Calculated properties

NaV2O5 (space group Pmmn, #59)
functional: r²SCAN+D4
theoretical bandgap energy: 0.88 eV
measured: optical gap = 0.9 eV (single crystal, 300 K, ellipsometry)

alpha-MgH2, using the r²SCAN-relaxed structure
functional: an optimally tuned hybrid
theoretical bandgap energy: 6.31 eV